formula; symmetry; theory; cell volume per atom [Å3/atom]; lab value
TiS2; P6_3mc; PBE+D3(BJ); 18.5; TiS2 (C2/m): volume = 39.12 Å³/atom (diffraction)
Sn2Mg2Se3Te3; Cm; DFT-PBE; 29.5; -